Q: What does HSE06@PBE give for Cd3S2Se (Cm)?
A: The theoretical Eg (direct) is 1.787 eV.

Q: What does DFT (LDA) give for a sheet of WTeSe?
A: The theoretical Eg (direct) is 1.556 eV.

Q: What does HSE06@PBE give for AlAsO4 (P3121)?
A: The theoretical Eg (direct) is 5.738 eV.

Q: What does DFT (PBE) give for CaSrNF (R3m) ((0001) biaxial strain, ε∥ = +1%, ε⊥ = 0)?
A: The theoretical Eg (direct) is 1.907 eV.

Q: What does GW (G0W0@PBEsol) give for 1T-HfS2 (P-3m1) (uniaxial [1-100] strain of +2%, laterally clamped)?
A: The theoretical Eg (direct) is 2.712 eV.

Task: estimate the HSEsol result for NaZnP (P4/nmm).
Answer: theoretical Eg (direct) 1.746 eV

Task: estimate the LAK result for Pb2BiVO6 (Pmm2).
Answer: theoretical Eg (direct) 1.294 eV

Task: estimate the DFT (PBEsol) result for Sc2Ga2AlN5 (R3m) (on the lattice of Sc2In2AlN5).
Answer: theoretical Eg (direct) 1.267 eV

Q: What does HSE06@PBE give for CdZn2S3 (P3m1) ((0001)-plane biaxial strain: -0.8%)?
A: The theoretical Eg (direct) is 2.492 eV.

Task: estimate the HSE06@PBE result for Ag2PbO2 (C2/c) (-2% uniaxial strain along [100]).
Answer: theoretical Eg (direct) 2.773 eV

Task: estimate the DFT (PBE) result for ScSnSe2I (I-4m2) (uniaxially strained by +3% along [001]).
Answer: theoretical Eg (direct) 0.732 eV

Task: estimate the HSE06@PBE result for SnPtS2Se2 (P3m1) (uniaxially strained by +2.4% along [1-100]).
Answer: theoretical Eg (direct) 1.776 eV

Task: estimate the DFT (PBEsol) result for ordered Cd0.5Zn0.5S0.5Se0.5 (P3m1) ((0001)-plane biaxial strain: -0.5%).
Answer: theoretical Eg (direct) 0.959 eV
In experiments on Cd0.5Zn0.5S0.5Se0.5 (wurtzite, P63mc), the band gap is 2.43 eV (film, 300 K, optical transmission).

Q: What does HSE06@PBE give for a nanosheet of InCl3?
A: The theoretical Eg (direct) is 5.343 eV.

Task: estimate the PBE0@PBE result for ordered Mg0.25Zn0.75O (Amm2) ((010)-plane biaxial strain: -2.4%).
Answer: theoretical Eg (direct) 3.869 eV
In the lab, Mg0.25Zn0.75O (alloy, wurtzite, P63mc) shows a band gap of 3.8 eV (film, 300 K, optical absorption).

Task: estimate the HSE03 result for HfPtS4 (P2/m).
Answer: theoretical Eg (direct) 1.567 eV

Q: What does MS2 give for As2SeTe2 (R-3m)?
A: The theoretical Eg (direct) is 0.301 eV.

Q: What does DFT (PBEsol) give for ordered Mg2Sn0.5Si0.5O4 (F-43m) ((001) biaxial strain, ε∥ = -2.4%, ε⊥ = 0)?
A: The theoretical Eg (direct) is 3.414 eV.

Q: What does DFT (PBEsol) give for ScGaO3 (Pnma)?
A: The theoretical Eg (direct) is 4.348 eV.

Q: What does PBE+D3 give for AuInCl4 (C2/m)?
A: The theoretical Eg (direct) is 0.947 eV.

Task: estimate the TPSS result for LiInO2 (I41/amd).
Answer: theoretical Eg (direct) 2.520 eV

Task: estimate the HSE06@PBE result for B2 CsH.
Answer: theoretical Eg (direct) 3.679 eV
Experiment gives CsH (Fm-3m) a band gap of 4.4 eV (at zero pressure).

Task: estimate the hybrid DFT (HSE06) result for ZnSnO2 (I4mm).
Answer: theoretical Eg (direct) 2.220 eV

Task: estimate the GW (G0W0@PBE) result for Zn2PI (P3m1).
Answer: theoretical Eg (direct) 1.690 eV

Q: What does hybrid DFT (HSE06) give for CdHgTe2 (P3m1) (-2% biaxial strain in the (0001) plane)?
A: The theoretical Eg (direct) is 0.421 eV.

Q: What does DFT (PBEsol) give for CsPbCl3 (R3m) ((0001)-plane biaxial strain: +0.5%)?
A: The theoretical Eg (direct) is 1.817 eV.

Q: What does DFT (LDA) give for trigonal Ge2Sb2Te5?
A: The theoretical Eg (direct) is 0.281 eV.
When it is measured, the optical gap is 0.5 eV (hexagonal).

Task: estimate the HSE03 result for ZrCoP (F-43m).
Answer: theoretical Eg (direct) 2.633 eV

Task: estimate the hybrid DFT (HSE06) result for Ba3Zr2SnO9 (P4/mmm).
Answer: theoretical Eg (direct) 4.101 eV

Q: What does DFT (PBE) give for CuSn2SbBr8 (P4mm) (on the lattice of CuSn2SbCl8) (remark: doubtful: the gap is so narrow that the bands may be crossed or inverted)?
A: The theoretical Eg (direct) is 0.679 eV.

Task: estimate the hybrid DFT (HSE06) result for ordered Sc0.75In0.25N (P4/mmm).
Answer: theoretical Eg (direct) 1.335 eV

Task: estimate the BLYP result for Ca3SrNb2O9 (P-3m1).
Answer: theoretical Eg (direct) 3.060 eV